Simulation summary

Ti6SiN4 (Cmcm) / the RPA on the bulk modulus (on r²SCAN's orbitals) / B_0 (RPA) 215 GPa
scheelite SrWO4 (I41/a) / the RPA on the bulk modulus (on r²SCAN's orbitals) / B_0 (RPA) 70 GPa; vs measured: bulk modulus = 63 GPa (scheelite, powder, ADXRD in diamond-anvil cell)
LaRhGe2 (Cmcm) / the RPA on the bulk modulus (on r²SCAN's orbitals) / B_0 (RPA) 112.6 GPa
W2CoB2 (Immm) / the RPA on the bulk modulus (on r²SCAN's orbitals) / B_0 (RPA) 344 GPa